Simulation summary

HgIn [R-3m], +2.4% biaxial strain in the (0001) plane, other dimensions held | r²SCAN+SOC | electronic density of states near the Fermi level (within about 0.2 eV) 0.444 states/eV per atom | mean Fermi velocity ⟨vF⟩ 12.26 10⁵ m/s | avg. in-plane stress (+ = tension) 1.416 GPa
BaSr4Mn5O15 [R-3m, No. 166] | PBE+U | magnetic moment per atom 0.64 μ_B/atom
rhombohedral scandium trifluoride [R-3c, No. 167], at the lattice parameters of InF3 | DFT-PBE | mean NN distance 2.037 Å | mean distance d_avg of the 6 nearest atoms from the Sc site 2.037 Å
BiSbSe2Te [R3m, No. 160] | PET-OMAD-S+D3(BJ) (machine-learned potential) | volume 27.2 Å3/atom
K5Cd2As3 [I4/mmm] | DFT-HSE06 | theoretical direct gap Eg,dir 0.196 eV
CaSi2 [P4132] | WC | volume 21.2 Å3/atom [lab value: CaSi2 (P-3m1): volume 22.25 Å³/atom (diffraction)]
Na2OsBr6 [Fm-3m, No. 225] | DFT-PBEsol | ρ 4.699 g/cm3 | mean NN distance 2.705 Å | unit-cell parameter a 10.04 Å | mean distance d_avg of the 12 nearest atoms from the Na site 3.550 Å
CaTiCo10 [P6/mmm, No. 191] | PET-OMat-S (machine-learned potential) (remark: without LO-TO splitting) | ω_max(Γ) 342 1/cm